{"formula": "Y₃PdLi₂", "sg": "P4/mmm", "xc": "LDA", "density of states within about 0.4 eV of the Fermi level [states/eV per atom]": 1.029}
{"formula": "Be₂Hg₂STe₃", "sg": "Pmm2", "case": "ε_biax = -3% in the (001) plane, all other strains zero", "xc": "vdW-DF2", "energy relative to the unstrained cell [meV/atom]": 15.62, "mean in-plane stress, positive in tension [GPa]": -3.048}
{"formula": "CdHgBe₄S₆", "sg": "P3m1", "xc": "PET-OMat-S (machine-learned potential)", "volume [Å³ per atom]": 18.0}
{"formula": "Sr₂SnO₄", "sg": "Cmce", "xc": "r2SCAN", "static dielectric constant": 17.8}
{"formula": "Nb₄CN", "sg": "I4̄m2", "xc": "WC", "remark": "doubtful: it includes the strain energy of another functional's geometry", "formation energy [eV per atom]": -0.77}
{"formula": "Ag4AuSn", "sg": "C2", "case": "-2.4% uniaxial strain along [001]", "xc": "PBEsol", "remark": "without LO-TO splitting", "highest zone-center phonon frequency [cm⁻¹]": 171}
{"formula": "chalcostibite CuSbS₂", "sg": "Pnma", "case": "-0.8% strain applied along the [010] axis", "xc": "HSE06", "lowest optical phonon at the zone centre (negative if imaginary) [cm⁻¹]": 34.23}
{"formula": "Cu", "sg": "Fm3̄m", "case": "-1% strain applied along the [110] axis", "xc": "EAM (force field)", "volume [Å³ per atom]": 11.8, "experiment": "unstrained Cu (Fm-3m): volume = 11.58 Å³/atom (diffraction)"}
{"formula": "Cs₂ZnF₅", "sg": "P4/mmm", "case": "-1% (001) biaxial strain", "xc": "r2SCAN", "energy relative to the unstrained cell [meV/atom]": 0.318, "mean in-plane stress, positive in tension [GPa]": -0.303}
{"formula": "Pb₅SnTe₆", "sg": "C2/m", "case": "+1.5% (100) biaxial strain", "xc": "N12", "energy relative to the unstrained cell [meV/atom]": 2.586, "mean in-plane stress, positive in tension [GPa]": 0.855}
{"formula": "Ge₂Y₂S₅", "sg": "P3̄m1", "case": "at the lattice parameters of Ge₂Bi₂S₅", "xc": "r²SCAN+rVV10", "calculated band gap [eV]": 1.13}
{"formula": "Cs2CdCl2Br2", "sg": "I4/mmm", "xc": "r2SCAN", "static dielectric constant": 7.0}
{"formula": "Zr₂AgIn", "sg": "Pmmm", "xc": "PBEsol", "remark": "without LO-TO splitting", "highest zone-center phonon frequency [cm⁻¹]": 212}
{"formula": "VCo3Al2", "sg": "P4/mmm", "xc": "LDA", "density of states within about 0.2 eV of the Fermi level [states/eV per atom]": 0.968, "spin polarisation near the Fermi level [%]": 37.38, "largest spin moment on one atom [μB]": 0.571}
{"formula": "Ta₂HfSi₃C₆", "sg": "P3m1", "xc": "PBEsol", "lowest optical phonon at the zone centre (negative if imaginary) [cm⁻¹]": 31.11}
{"formula": "MgScNO", "sg": "P4/mmm", "case": "under 7.5 GPa pressure", "xc": "r2SCAN", "remark": "without LO-TO splitting", "highest zone-center phonon frequency [cm⁻¹]": 581}